Computed values

With r2SCAN, we obtain for Ru<sub>4</sub>Ir<sub>5</sub> intermetallic in I4/mmm an energy of formation of -0.02 eV/atom.
Calculations on scheelite-type calcium molybdenum oxide(101) with r2SCAN yield a surface energy of 0.67 J/m2.
With r2SCAN+U, we obtain for popovite (Cu<sub>5</sub>O<sub>2</sub>(AsO<sub>4</sub>)<sub>2</sub>) an energy of formation of -1.08 eV/atom.
Calculations on Y<sub>2</sub>Si<sub>3</sub>O<sub>9</sub> in P6<sub>3</sub>/mcm with HSE06 yield a calculated band gap of 6.38 eV.
Calculations on aluminum titanium nitride (Al<sub>2</sub>TiN<sub>3</sub>) in P-3m1 (double counting: following, bands: pbesol, kelvin: 600) with PBEsol+DMFT at 600 K, paramagnetic yield a paramagnet's gap by DMFT of 0.0 eV, a mass enhancement by DMFT of 1.25, an electronic heat capacity coefficient γ by DMFT, per formula unit of 3.4 mJ/(mol K²), a lasting local moment by DMFT of 0.15 μB and an instantaneous local moment by DMFT of 1.438 μB.
Calculations on BaMo<sub>6</sub>S<sub>8</sub> Chevrel phase with the RPA on formation and cohesion (on r2SCAN's orbitals) yield a formation energy by the RPA of -1.00 eV per atom and a cohesive energy by the RPA of 5.11 eV per atom.
With HSE06, we obtain for CaZrGeO<sub>5</sub> in P-1 a volume of 13.3 Å³/atom.
In the lab, ZrFe2 (Fd-3m) shows a volume of 14.83 Å³/atom (diffraction). With r2SCAN, we obtain for MgNi2-type ZrFe<sub>2</sub> a volume of 15.0 Å³/atom.
Calculations on the (0001) surface plane of lithium titanium oxide (Li<sub>8</sub>TiO<sub>6</sub>) in P6<sub>3</sub>cm with r2SCAN yield a surface energy of 0.67 J/m2.
Calculations on lanthanum iridium oxide (LaIr<sub>2</sub>O<sub>6</sub>) in P-31m with r2SCAN yield a shear modulus of 43 GPa and a Young's modulus of 118 GPa.
With r2SCAN+U+rVV10, we obtain for CoSeO3·H2O in P21/c a largest atomic moment of 2.60 μB, a magnetisation of 0.00 T and a lead of parallel spins over the best other order of -8 meV per magnetic atom.
Calculations on TaRe intermetallic in Pm-3m with r2SCAN yield a density of 18.84 g/cm³, an energy above competing phases of -107 meV/atom, a cohesive energy of 8.26 eV/atom and a states at Fermi level of 0.21 per eV per atom.
With PBEsol+DMFT at 600 K with a fixed double counting, we obtain for MnCoAl2 in P4/mmm a magnetic ions' share of the states at the poorer edge of the gap by DMFT, taken as 0 if there is no gap or a wide band sets it of 0.00 %.
With r2SCAN, we obtain for Rb2KAsBr6 in Fm-3m a volume of 37.3 Å³/atom.
As measured, Ge4Sb2Te7 (R-3m) has a formation enthalpy of -134.9 kJ/mol, or -0.10755 eV/atom (layered tetradymite-like, 298 K, silver-saturated, extrapolated from 455-505 K, EMF of galvanic cells). With r2SCAN+rVV10, we obtain for Ge4Sb2Te7 in R-3m an energy of formation of -0.07 eV/atom.
Calculations on the (10-10) surface of Y3ZnIn2 in P-3m1 with r2SCAN yield a surface energy of 1.11 J/m2.
With r2SCAN+rVV10, we obtain for YAlTeO<sub>6</sub> in P-31c a bulk modulus of 169 GPa.
With r2SCAN, we obtain for the (010) surface plane of zirconium nickel oxide (Zr<sub>3</sub>NiO) in Cmcm (no spin) a surface energy of 1.55 J/m2.
Experimentally, Li2SO4·H2O (P21) has a formation enthalpy of -1730 kJ/mol for Li2SO4(H2O), or -1.793 eV/atom (monoclinic, 298 K). With r2SCAN, we obtain for Li<sub>2</sub>SO<sub>4</sub>·H<sub>2</sub>O in P2<sub>1</sub> an energy of formation of -1.75 eV/atom.
With AFQMC on cohesion (with the RPA's size correction), we obtain for CuCd2GaTe4 in I-42m a cohesive energy by AFQMC of 2.72 eV per atom and a share of the cohesive energy that comes from correlation of 49 %.
With r2SCAN, we obtain for C14 Laves phase ScRe<sub>2</sub> a bulk modulus of 239 GPa.
With r2SCAN+U, we obtain for calcium nickel oxide (Ca<sub>2</sub>Ni<sub>3</sub>O<sub>8</sub>) in C2/m a density of 4.44 g/cm³ and an energy above competing phases of 29 meV/atom.
With the RPA on formation and cohesion (on r2SCAN's orbitals), we obtain for CoZn3 in I4/mmm (remark: from ferromagnetic hcp Co) a formation energy by the RPA of 0.01 eV per atom.
Calculations on Fe<sub>5</sub>Al<sub>6</sub> intermetallic in Immm with r2SCAN yield a calculated band gap of 0.00 eV.